Simulation summary

At the SevenNet-0 (machine-learned potential) level, orthorhombic NiV5Nb6 in Immm shows a K0 of 192 GPa. At the SevenNet-l3i5 (machine-learned potential) level, rhombohedral In4NiPd2 in R-3m shows a K0 of 83 GPa. According to PET-OMAD-S (machine-learned potential), Ti2NbMo5 in P42/mmc has a K0 of 195 GPa. At the PET-MAD-S 1.6 (machine-learned potential) level, monoclinic Mg2Pb3GeSn2Te8 in C2/m shows a K0 of 42 GPa. According to PET-OMat-S (machine-learned potential), rock-salt CsH in Fm-3m has a K0 of 9 GPa. As measured, it has a bulk modulus of 8 GPa (powder, high-pressure X-ray diffraction). At the MACE-MPA-0 (machine-learned potential) level, V2RhNi8 in C2/m shows a K0 of 213 GPa. According to DFT-r2SCAN, tetragonal NiRu2Ti in P4/mmm (constrained to the WRu2Ni lattice) has a K0 of 234 GPa. At the DFT-r2SCAN level, trigonal Cu5Ru4Co3 in P3m1 shows a K0 of 208 GPa. At the DFT-PBEsol level, tetragonal Pd5VAs in P4/mmm shows a K0 of 185 GPa. At the r²SCAN+rVV10 level, monoclinic MnHfSe4 in C2/m shows a K0 of 33 GPa. At the DFT-HSE06 level, TaWIrCo5 in Amm2 shows a K0 of 304 GPa. According to DFT-r2SCAN, La3NbO7 in Pnma has a K0 of 112 GPa.